{"formula": "Be2HgZnS4", "sg": "P3m1, no. 156", "xc": "r²SCAN", "hole effective mass (harmonic mean over directions) [m0]": 0.598}
{"formula": "scheelite-type sodium bismuth tungstate", "sg": "I-4, no. 82", "xc": "HSE", "computed bandgap energy [eV]": 4.22, "measured": "NaBiW2O8 (alloy, I41/a): band gap 3.47 eV (optical absorption)"}